{"formula": "Ti3Pt", "sg": "Pm-3n", "xc": "vdW-DF-cx", "mean atomic volume [Å³/atom]": 15.6, "observed": "volume 15.91 Å³/atom (diffraction)"}
{"formula": "SnPtO4(100) surface", "sg": "Cmmm", "case": "film thickness 6.5 Å", "xc": "rSCAN", "remark": "doubtful: it includes the strain energy of another functional's geometry", "surface energy [J/m²]": 1.46}
{"formula": "Li3YAs2", "case": "(10-10) film, about 11 Å thick (on the ordered crystal's own axes), with In for the outermost Li", "xc": "HSE06 hybrid DFT", "remark": "doubtful: this k-mesh is coarse for a metal", "work function Φ [eV]": 4.92}
{"formula": "La2Ag3Zn4In", "sg": "P-4m2", "xc": "HISS", "near-Fermi-level density of states (DOS, window half-width ≈ 0.4 eV) [states/eV per atom]": 0.558}
{"formula": "Ca2MnPt4Ga3", "sg": "P-4m2", "case": "neutral antisite gallium on the platinum sublattice (GaPt) (site 1 of 3), 30-atom supercell, elemental reference states", "xc": "r2SCAN meta-GGA", "formation energy E_f [eV]": 1.54}
{"formula": "Ga6AlAs7", "sg": "R3", "case": "neutral antisite gallium on the arsenic sublattice (GaAs) (site 3 of 3), 42-atom supercell, elemental reference states", "xc": "GGA-PBEsol", "remark": "doubtful", "formation energy E_f [eV]": 2.11}
{"formula": "K2CdSbH(100) surface", "sg": "P21/m", "case": "film thickness 21.2 Å", "xc": "HSEsol", "theoretical VBM–CBM gap [eV]": 1.33}
{"formula": "Ti3Mo3Al2", "sg": "R32", "xc": "HSE12s", "near-Fermi-level density of states (DOS, window half-width ≈ 0.4 eV) [states/eV per atom]": 0.706}
{"formula": "Sr2TaRuO6", "sg": "Fm-3m", "case": "niobium at the tantalum position (NbTa), 1 in every 4 substituted", "xc": "r²SCAN-L", "near-Fermi-level density of states (DOS, window half-width ≈ 0.4 eV) [states/eV per atom]": 0.320, "spin polarization P close to the Fermi level [%]": -63.48, "total spin magnetic moment of the cell [μB]": 3.999, "highest spin moment of any atom [μB]": 0.786}
{"formula": "Ti4CuBi2(100) surface", "sg": "I4/mcm", "case": "film thickness 10.5 Å", "xc": "HSE06 hybrid DFT", "remark": "doubtful: it includes the strain energy of another functional's geometry", "surface energy [J/m²]": 1.32}
{"formula": "FrNbF6(11-20) surface", "sg": "R-3", "case": "film thickness 4.1 Å", "xc": "TM", "E_vac − E_VBM [eV]": 9.32}
{"formula": "Nb2VCN2", "sg": "P3m1", "case": "fluorine at the carbon position (F_C) (6-fold site), 1 in every 8 substituted", "xc": "HSE06 hybrid DFT", "substitution energy [eV]": -1.14}